tungstenite (tungsten(IV) sulfide) [P63/mmc], nanosheet, 2-layer by HSE06@PBE -> calculated bandgap energy 1.97 eV [experimental value: WS2 (P63/mmc): band gap = 2.21 eV (few layers, 2 layers, 300 K, localized electric force microscopy)]
WMo, (010) thin film, approximately 9 Å thick, {110} in cubic notation, with tantalum replacing the outermost molybdenum by DFT (LDA) -> calculated bandgap energy 0.00 eV
beta-Si3N4 [P63/m] by PBE0@PBE -> calculated bandgap energy 6.49 eV [experimental value: Si3N4 (amorphous): band gap = 5.0 eV (298 K)]
Ag3AuHg4Te4I4 [Pm] by DFT-r2SCAN -> calculated bandgap energy 1.16 eV
AlInGa2Zn2O8 [Pm] by PBE+D3(BJ) -> calculated bandgap energy 1.50 eV
Ge3C(11-20) slab [R3m], film 5.4 angstroms in thickness by DFT-r2SCAN -> calculated bandgap energy 0.00 eV
SnZnSe2 [R3m] by PBE+D3(BJ) -> calculated bandgap energy 0.49 eV
nisbite (nickel diantimonide), (0 1 0)-oriented surface, film 15.9 angstroms in thickness by DFT (LDA) -> calculated bandgap energy 0.00 eV
BaZn2P2 [I4/mmm], (100) surface, 4.0 Å film by DFT-PBEsol -> calculated bandgap energy 1.19 eV
chalcopyrite cadmium germanium diarsenide(1 1 0) slab, film 4.2 angstroms in thickness by r2SCAN+D3(BJ)-ATM -> calculated bandgap energy 1.18 eV [experimental value: bulk CdGeAs2 (I-42d): band gap = 0.57 eV]
monoclinic InGaO3 [C2/m] by DFT-r2SCAN -> calculated bandgap energy 2.05 eV [experimental value: band gap = 3.3 eV (β-Ga2O3 type, approximate)]
TiTaO4 [P4/mmm] by DFT-PBEsol -> calculated bandgap energy 0.00 eV
Al2PAs [R3m] by HSEsol -> calculated bandgap energy 1.99 eV
TiInO3 [R3c] by RPBE+U -> calculated bandgap energy 0.00 eV
In4GaAlP6 [Pm] by optB88-vdW -> calculated bandgap energy 0.85 eV
ZrTiSn2S4Se4, nanosheet by DFT-HSE06 -> calculated bandgap energy 0.25 eV